{"formula": "GaCo2Fe", "sg": "Fm-3m, #225", "case": "+2.4% (001) biaxial strain", "measured": "unstrained GaCo2Fe (Fm-3m): saturation moment per atom = 1.29 μB", "xc": "HSE03", "magnetization M [μB per atom]": 1.55}
{"formula": "Mn2CoAl", "sg": "F-43m", "case": "+1.5% biaxial strain in the (110) plane", "measured": "unstrained Mn2CoAl (inverse Heusler, F-43m): saturation moment per atom = 0.5 μB", "xc": "PBEsol", "remark": "doubtful", "magnetization M [μB per atom]": 0.50}
{"formula": "VInCaF6", "sg": "P312, #149", "xc": "HSE06", "magnetization M [μB per atom]": 0.22}
{"formula": "Fe2MnTi3", "sg": "P4/mmm, #123", "case": "under 4 GPa pressure", "xc": "LDA", "magnetization M [μB per atom]": 0.00}
{"formula": "NiPtCo2", "sg": "I4/mmm, #139", "case": "(100) plane strained biaxially by -3%, remaining dimensions unchanged", "xc": "LDA (VWN)", "magnetization M [μB per atom]": 1.09}
{"formula": "D03 Fe3Ge", "measured": "saturation moment per atom = 1.323 μB (saturation magnetisation)", "xc": "PBEsol+SOC", "magnetization M [μB per atom]": 1.41}
{"formula": "vanadium(II) chloride", "sg": "C2/m, #12", "xc": "LDA", "magnetization M [μB per atom]": 0.00}
{"formula": "CrBaF6", "sg": "R-3m, #166", "case": "+1% (0001) biaxial strain", "xc": "LDA", "magnetization M [μB per atom]": 0.25}